Crystal  Symmetry  Case  experimental value  Functional  Remark  Result
ScPb2TaSe6  Fm-3m  -  -  DFT (PBEsol)  -  formation energy -0.6 eV per atom
EuNi2As2  I4/mmm  -0.8% isotropic strain within the (001) plane  -  DFT (PBE)  -  strain normal to the (001) plane 0.904 %
spinel MgGa2O4  Fd-3m  -2% biaxial strain in the (001) plane  -  DFT (PBE)  doubtful  hole mass (harmonic mean over directions) 1.473 m_e
matlockite-type YOCl  -  +1.5% isotropic strain within the (110) plane  -  DFT (PBE)  -  static dielectric constant 23
MnCoPtNi  Pmmm  -  -  DFT (LDA)  -  density of states within about 0.2 eV of the Fermi level 1.205 states/eV per atom; mean Fermi velocity 2.564 10⁵ m/s; spin polarisation near the Fermi level 36.22 %; largest spin moment on one atom 2.634 μB
SnSiC2  P-4m2  -1.5% biaxial strain in the (110) plane  -  DFT (PBEsol)  -  lowest optical phonon at the zone centre (negative if imaginary) 231.9 cm⁻¹
Si2GeSn  P3m1  -  -  DFT (PBEsol)  -  density of states within about 0.2 eV of the Fermi level 0.221 states/eV per atom
La3Pb  Pm-3m  -  -  PBE+rVV10L  doubtful  mean Fermi velocity 3.045 10⁵ m/s
GeBi2Ga2Te7  P3m1  under an applied pressure of 3 GPa  -  DFT (LDA)  -  volume 26 Å³ per atom
CrB2  P63/mmc  -  CrB2 (P6/mmm): Poisson's ratio = 0.206 (single crystal, 300 K, rectangular parallelepiped resonance), Debye temperature = 545 K (calorimetric, low-temperature specific heat)  r²SCAN+rVV10  -  elastic constant C33 723.1 GPa; elastic constant C44 251.0 GPa; Poisson's ratio (Hill average) 0.166; longitudinal speed of sound in a polycrystal 11.05 km/s; transverse speed of sound in a polycrystal 6.992 km/s; elastic Debye temperature 1159 K
GeSiN2O  Cm  -1% isotropic strain within the (001) plane  -  HSE06@PBE  -  computed smallest direct gap 5.285 eV
InGaAl4N6  P3m1  -  -  MACE-MPA-0+D3(BJ) (machine-learned potential)  -  lowest optical phonon at the zone centre (negative if imaginary) 69.89 cm⁻¹
Bi  I41/amd  -  -  DFT (r2SCAN)  -  lowest optical phonon at the zone centre (negative if imaginary) 45.20 cm⁻¹
CdZn2OTe2  Cm  -  -  DFT (PBEsol)  -  computed band gap 0.0 eV
CuSe3  P4/mmm  -  -  PBE+D4  -  lowest optical phonon at the zone centre (negative if imaginary) 14.86 cm⁻¹
L11 NiCu  -  under an applied pressure of 4 GPa  -  PET-MAD-S 1.6 (machine-learned potential)  -  volume 11 Å³ per atom